First-principles data

DFT-PBE run on orthorhombic BeCuLi (Imma) finished: energy of formation = 0.0 eV/atom
DFT-r2SCAN run on Ni2GaAs (Pmn21), no spin finished: energy of formation = -0.3 eV/atom
r²SCAN+rVV10 run on InPb (P4/nmm) finished: energy of formation = 0.0 eV/atom; vs experimental value: InPb (alloy, Fm-3m): formation enthalpy = 2.594 kJ/mol, or 0.01344 eV/atom (315 K, liquid tin solution calorimetry)
DFT-r2SCAN run on hexagonal ZnBa2Si (P6_3/mmc) finished: energy of formation = -0.4 eV/atom
DFT-r2SCAN run on tetragonal In4AuPtLi (P4/mmm) finished: energy of formation = -0.5 eV/atom
DFT-r2SCAN run on Sr4Re7O28Cl (P1) finished: energy of formation = -2.2 eV/atom
DFT-r2SCAN run on rhombohedral AlPdO2 (R-3m) finished: energy of formation = -2.2 eV/atom
DFT-r2SCAN run on RbSeO2F (Pc) finished: energy of formation = -1.6 eV/atom
DFT-r2SCAN run on rhombohedral Mo6AgSe8 (R-3) finished: energy of formation = -0.6 eV/atom
DFT-r2SCAN run on tetragonal PtV3 (P4/mmm), no spin finished: energy of formation = -0.3 eV/atom
DFT-r2SCAN run on RbSr3BiO6 (R-3c) finished: energy of formation = -2.2 eV/atom
r²SCAN+rVV10 run on hexagonal Th3Pa2SiBi3 (P6_3/mcm) finished: energy of formation = -0.6 eV/atom
r²SCAN+rVV10 run on rhombohedral K2Sb (R-3m) finished: energy of formation = -0.6 eV/atom
DFT-r2SCAN run on CuAuS (Cmcm) finished: energy of formation = -0.1 eV/atom
r²SCAN+rVV10 run on Na4CdP2 (R-3m) finished: energy of formation = -0.4 eV/atom
DFT-r2SCAN run on perovskite CaCsH3 (Pm-3m) finished: energy of formation = -0.5 eV/atom
DFT-r2SCAN run on orthorhombic Hf3Ba5Sb2O15 (Cmcm) finished: energy of formation = -3.1 eV/atom
DFT-HSE06 run on TlAsO3 (P-31m) finished: energy of formation = -1.2 eV/atom
r²SCAN+rVV10 run on orthorhombic PtK2As2 (Cmcm) finished: energy of formation = -0.6 eV/atom
r²SCAN+rVV10 run on Cd2Sn3S8 (R-3m) finished: energy of formation = -0.5 eV/atom
DFT-r2SCAN run on tetragonal FeCaLiAs2 (P4/nmm) finished: energy of formation = -0.7 eV/atom
BEEF-vdW run on SrZnVN3 (Cc) finished: energy of formation = -0.7 eV/atom
DFT-r2SCAN run on Al2HfO5 (P2/m) finished: energy of formation = -3.4 eV/atom
DFT-PBE run on Sr2Rh3As (R-3m) finished: energy of formation = -0.5 eV/atom